compound  symmetry  system  functional  remark  result  expt.
ReMoO6  P4/nmm  -  r2SCAN meta-GGA  -  V/N 14 A^3/atom  -
HoCoZn2P3  Amm2  -  DFT (PBE)  -  a 18.92 Å; lattice parameter b 3.911 Å; length of lattice vector c 6.788 Å  -
Zr2Ti4NbN7  R-3m  -  PET-OMAD-S (machine-learned potential)  -  lowest optical phonon frequency at Γ (imaginary shown as negative) 93.77 cm^-1  -
lanthanum aluminum germanide  I41md  -  vdW-DF-cx  -  formation enthalpy -0.7 eV/atom  -
ZrMoN2  R-3m  -  PET-MAD-S 1.6 (machine-learned potential)  -  V/N 11 A^3/atom  -
In2PAs  P-4m2  +3% (001) biaxial strain  PET-OMAD-S (machine-learned potential)  without LO-TO splitting  ω_max(Γ) 288 cm^-1  -
Nb2Mo2O11  R-3m  same cell size and shape as V2Mo2O11  r²SCAN+D3(BJ)-ATM  doubtful  reciprocal of the direction-averaged inverse hole effective mass 1.983 mₑ  -
Mn6FeNi7  P4/mmm  -4.5% (001) biaxial strain  DFT (PBE)  -  DOS within ~0.4 eV of E_F 0.770 states/eV per atom; spin polarisation near the Fermi level -44.49 %; maximum spin magnetic moment on a single atom 3.528 μB; mean in-plane stress σ_∥ (positive = tensile) -0.119 GPa  -
Ni2ZnGe  Fm-3m  -  MACE-MPA-0 (machine-learned potential)  -  formation enthalpy -0.2 eV/atom  -
MoReTe4  Cm  -  DFT-LDA  -  DOS within ~0.2 eV of E_F 0.393 states/eV per atom  -
V2Ir3Cu3  P-4m2  -  PET-OMat-S (machine-learned potential)  -  B_0 217 GPa  -
AgNiNbO4  P4322  -  PBE+U  -  maximum spin magnetic moment on a single atom 1.800 μB  -
BiSbSe3  R3m  -  r²SCAN+D3(BJ)  without LO-TO splitting  ω_max(Γ) 200 cm^-1  -
defect chalcopyrite zinc indium telluride  -  +0.5% (001) biaxial strain  PET-OMAD-S (machine-learned potential)  -  V/N 33 A^3/atom  -
Cs2Sn2PtS4  Fmmm  -  DFT (PBEsol)  -  DOS within ~0.2 eV of E_F 0.634 states/eV per atom  -
Al2GaAs3  I-4m2  +2% (110) biaxial strain  SevenNet-l3i5 (machine-learned potential)  -  lowest optical phonon frequency at Γ (imaginary shown as negative) 83.89 cm^-1  -
M'-LuTaO4  P2/c  +2% uniaxial strain along [010]  r2SCAN meta-GGA  doubtful  effective mass of electrons 2.04 mₑ  -
nickel monosilicide  F-43m  -  BLYP  -  V/N 18 A^3/atom  NiSi (Pnma): volume = 12.15 Å³/atom (diffraction)
Si2GeN4  P21/m  -1% [010] uniaxial strain  GFN1-xTB (tight binding)  -  calculated E_g 3.7 eV  -
Ni2W3  Immm  -  PW91  -  DOS within ~0.2 eV of E_F 0.707 states/eV per atom  -
Ti4FeIr2Co  R-3m  -  DFT (PBEsol)  -  formation enthalpy -0.7 eV/atom  -
CoTaAg2  Imm2  at 3 GPa  DFT (PBEsol)  -  a 3.458 Å; lattice parameter b 4.323 Å; length of lattice vector c 7.991 Å; volumetric mass density 12.66 g/cm^3; mean distance to the closest neighbouring atom 2.548 Å; ⟨d⟩ from the Co site to its 10 NNs 2.705 Å  -
Mo2Ga  P63/mmc  -  DFT (PBE)  -  volumetric mass density 9.379 g/cm^3; mean distance to the closest neighbouring atom 2.612 Å; a 4.503 Å; length of lattice vector c 5.275 Å; d_avg (Mo site to first-shell neighbours) 2.833 Å  -
BaAl2ZrO6  R32  -  r2SCAN meta-GGA  -  formation enthalpy -3.2 eV/atom  -